DFT results

formula	symmetry	system	method	result	experimental value
tetragonal ThTc₂Si₂	I4/mmm, #139	-	DFT-r2SCAN	volume 17.8 Å³/atom	-
rhombohedral La₃O₃Se	R-3, #148	-	DFT-r2SCAN	total (electronic + ionic) dielectric constant 19.6	-
Zr₂InN MAX phase	-	-	DFT-r2SCAN	r2SCAN resistivity of a square wire of width 8 nm at 300 K, including any spin-orbit correction 47.8 uOhm cm; r2SCAN Drude scattering time τ of electrons at 300 K, including any SOC correction 11.3 fs; electron-phonon resistivity at 77 K in the Ziman approximation 3.95 uOhm cm; ωp (r2SCAN + SOC correction, if any) 3.74 eV; r2SCAN phonon-limited temperature coefficient of resistivity α at 300 K with any correction for spin-orbit coupling 0.393 % per K; maximum-to-minimum directional resistivity ratio from r2SCAN with any spin-orbit coupling correction 1.14	-
GdCo2Ge2	I4/mmm	(001) surface	DFT-r2SCAN	surface formation energy 1.44 J m-2	-
crednerite (CuMnO₂)	-	-	DFT-HSE06	calculated energy gap 2.02 eV	-
monoclinic AgZnGaTe₃	Cm, #8	-	HSE06 with spin-orbit coupling where it matters, over all directions	conduction-band effective mass 0.11 mₑ	-
orthorhombic CaNb₂O₄	Pbcm, #57	-	DFT-HSE06	calculated minimum vertical gap between the valence and conduction bands 2.36 eV; calculated band gap in the presence of spin-orbit coupling 2.08 eV	-
rhombohedral Zn₄Se₃S	R3m, #160	-	derived from AMSET without the carriers' screening of phonons (r²SCAN's bands fitted to HSE06's, with spin-orbit coupling), and from the phonons' Boltzmann equation (r²SCAN+rVV10)	figure of merit zT at 600 K and optimal hole doping, with κl scaled from its 300 K value 0.046	-
YMoC2	Pnma	(101) surface	DFT-PBEsol	surface formation energy 1.78 J m-2	-
Pt3Ag5	R-3m	-	DFT-r2SCAN	volume 16.3 Å³/atom	-
Bi10Te3	R-3m	-	r²SCAN+rVV10	Λ50 at 300 K (phonon BTE, r2SCAN) 17.9 nm; four-phonon scattering rate of heat-carrying phonons normalized to their total rate at 300 K (Boltzmann equation, r2SCAN functional) 25.6 %	-
CuAl2-type FeSn₂	-	-	DFT-r2SCAN	largest local moment 2.50 μB; magnetisation μ0M 0.00 T; modulus of the electron spin polarization P(EF) 0.00 %; E(lowest non-FM order) − E(FM) -63 meV per magnetic atom	ordered moment = 1.6 μB (tetragonal, for Fe, neutron diffraction)
monoclinic FePSe	P2₁/c, #14	(100) surface plane, no spin	DFT-r2SCAN	work function 4.94 eV	-
half-Heusler TaFeSb	-	-	derived from AMSET without the carriers' screening of phonons (r²SCAN's bands fitted to HSE06's, with spin-orbit coupling), and from the phonons' Boltzmann equation (r²SCAN)	figure of merit zT at 600 K and optimal hole doping, with κl scaled from its 300 K value 0.272	-
orthorhombic Y₄AsS₂	Cmcm, #63	(001) surface plane	DFT-r2SCAN	surface formation energy 0.91 J m-2	-
Bi2Si3O9	P63/m	-	r²SCANh	total (electronic + ionic) dielectric constant 9.4	-
rhombohedral Ag₃BO₃	R-3c, #167	-	DD-RSH-CAM with spin-orbit coupling	calculated energy by which the lowest direct gap exceeds the band gap with the DD-RSH-CAM functional 0.21 eV	-
tetragonal SrC₂	I4/mmm, #139	gap: HSE06, wavelength: 225, period: 100, width: 30, height: 150	r²SCAN with the gap of HSE06, with independent particles	refractive index n of the film at 225 nm 2.20; k (film, λ = 225 nm) 0.34	-
inverse spinel NiFe₂O₄	Imma, #74	-	DFT-HSE06	HSE06 integrated intensity of the strongest infrared band 925 km/mol per formula unit; volume-normalized sum of all IR mode intensities calculated with HSE06 78.54 km/mol per Å³; HSE06-calculated ratio of the strongest infrared line's strength to the summed strength of all lines 16 %; highest Γ-point phonon frequency without LO–TO splitting (HSE06) 716 1/cm	NiFe2O4 (spinel, Fd-3m): highest zone-centre phonon = 700 cm⁻¹ (powder, Raman)
orthorhombic NbPdSi	Pnma, #62	-	DFT-r2SCAN	shear modulus μ 90 GPa; Young's modulus (Y) 235 GPa	-
cubic Co₂GaGe	Fm-3m, #225	-	DFT-r2SCAN	magnetization M 0.36 Bohr magnetons per atom	-
tetragonal Sc₂Ni₂In	P4/mbm, #127	-	isotropic Eliashberg theory in r²SCAN	Tc (isotropic Migdal–Eliashberg) 0.0 K	-
orthorhombic Y₃GaO₆	Cmc2₁, #36	temperature: 300, mass of: Ga, mass: 27.0	Boltzmann equation in r²SCAN, with Ga's mass set to 27	wave-like tunneling fraction of the lattice thermal conductivity at 300 K from the Boltzmann transport equation in r2SCAN with the mass of one element altered 7.62 %; four-phonon scattering fraction for heat-carrying modes at 300 K from the Boltzmann transport equation with r2SCAN and an altered atomic mass for one element 4.7 %; mean free path Λ50 at which the normalized cumulative κ_lat reaches 0.5 (r²SCAN BTE, one element's mass modified, T = 300 K) 49.0 nm; lattice thermal conductivity along the a axis at 300 K from the Boltzmann transport equation in r2SCAN with the atomic mass of one element changed 5.55 W/(m K); b-direction κph at 300 K from the Peierls–Boltzmann equation at the r²SCAN level, with one element assigned a different atomic mass 4.48 W/(m K); c-axis lattice thermal conductivity at 300 K from the Boltzmann transport equation in r2SCAN with the atomic mass of one element altered 7.09 W/(m K)	-
monoclinic La₂GaN₃	C2/c, #15	-	r²SCAN, without spin-orbit coupling, over all directions	conduction-band effective mass 1.17 mₑ	-